Calculated properties

Formula	Symmetry	Case	Functional	Calculated energy band gap [eV]	lab value
AgAu<sub>3</sub>Cd<sub>4</sub>Sb<sub>4</sub>	P-43m	-	DFT-LDA	0.00	-
Tl4HF3	-	sheet	revPBE	2.13	-
monoclinic Ga<sub>2</sub>O<sub>3</sub>	-	-	HSE06@PBE	4.02	band gap 4.6 eV (beta, monoclinic, powder, 300 K, diffuse reflectance)
NbO2	P63/mmc	sheet, 3 layers	DFT-LDA	0.00	bulk NbO2 (I41/a): band gap 0.88 eV